Simulation summary

compound  symmetry  system  method  remark  result  measured
Ta4InC2As  P-6m2  neutral As vacancy, 32-atom cell  r2SCAN-L  -  density of states within about 0.4 eV of the Fermi level 0.406 states/eV per atom  -
ordered BeSnP1.5As0.5  C2  lead substituting for tin (PbSn), on 1 of 12 sublattice sites  GGA-PBEsol  -  substitution energy 0.84 eV  -
Cs4CuAgAs2  C2/m  -  SCAN  -  hole mass (harmonic mean over directions) 1.219 m_e  -
AlOCl  -  2D slab  MS2  -  electron affinity 3.51 eV  -
MgZn4S4Se  Imm2  (100) surface, 7.7 Å film  MACE-MPA-0 (machine-learned potential)  -  surface energy 0.41 J/m2  -
Mo4S7Te  Cm  neutral Mo vacancy (site 4 of 4), 24-atom cell, from the pure elements  LDA  doubtful: it includes the strain energy of another functional's geometry  defect formation energy 5.09 eV  -
Hf6CuTe2  P-62m  -  HSE  doubtful: it includes the strain energy of another functional's geometry  energy of formation -0.42 eV/atom  -
NbMoS2Se2  Pm  neutral sulfur vacancy (VS) (site 3 of 4), 24-atom cell, μi = μi(pure element)  LDA  doubtful: it includes the strain energy of another functional's geometry  defect formation energy 4.21 eV  -
Ru4AuAl5(110)  P4/mmm  4.3 Å slab  LDA  doubtful: it includes the strain energy of another functional's geometry  surface energy 2.57 J/m2  -
In4PAsSb2  P3m1  (11-20) surface, 4.4 Å film  GGA-PBEsol  -  electron affinity 3.65 eV  -
Fe3Co2Ni2(11-20)  R3m  3.7 Å slab  r²SCAN  -  mean distance to the nearest neighbour 2.336 Å; distance between the film's outermost nuclei 2.486 Å; shortest distance between two atoms 2.166 Å  -
anatase TiO2(101)  I41/amd  14.0 Å slab  r²SCAN  -  ionization energy 7.74 eV  ionisation energy 8.07 eV ((101) face, photoelectron spectroscopy)
SrPbCu4O6  C2/m  -  MVS  -  computed band gap 0.00 eV  -
ordered Ba0.5Sr0.25Ca0.25Se0.75S0.25  Pm  -  HSE  -  density 4.423 g/cm³; mean distance to the nearest neighbour 3.091 Å; lattice constant a 7.737 Å; lattice constant b 4.457 Å; lattice constant c 7.756 Å; β of the conventional cell 109.5 °  -
In2SSe2  C2/m  2D slab, 1 ML  r2SCAN+rVV10  -  cleavage energy 0.26 J/m2  -
CuHfNS  R-3m  oxygen substituting for sulfur (OS), on 1 of 8 sublattice sites  r²SCAN  -  lattice constant a 3.603 Å; lattice constant c 29.31 Å; mean distance from the doped site to its 4 nearest neighbours 2.216 Å; change in volume per atom -1.999 %  -
Sc2CuGa2(100)  P4/mbm  9.7 Å slab  LDA  -  density of states within about 0.2 eV of the Fermi level 0.837 states/eV per atom  -
Lu2S2Te(010)  Immm  5.2 Å slab  HISS  -  electron affinity 2.86 eV  -
YNi4ZnSn2(11-20)  R-3m  10.5 Å slab  HISS  -  work function 4.45 eV  -
H2V2O5  C2/m  -  GGA-PBEsol  -  net moment 0.22 μB/atom  -
NiSi  Pmmn  zinc substituting for silicon (ZnSi), on 1 of 16 sublattice sites  AM05  doubtful: it includes the strain energy of another functional's geometry  substitution energy 0.54 eV  -
CuAl2-type FeSn2  -  -  GGA-PBEsol  not the ground state  volume 18.1 Å³/atom  volume 18.92 Å³/atom (295 K, diffraction)
HfVO4  C2/m  phosphorus substituting for oxygen (P_O) (site 1 of 4), on 1 of 24 sublattice sites  vdW-DF2  -  computed widest gap near the Fermi level 0.467 eV; computed gap between filled and empty levels 0.467 eV  -
Cu3Au-type MnNi3  -  gold substituting for manganese (AuMn), on 1 of 8 sublattice sites  r²SCAN  -  substitution energy 1.74 eV  -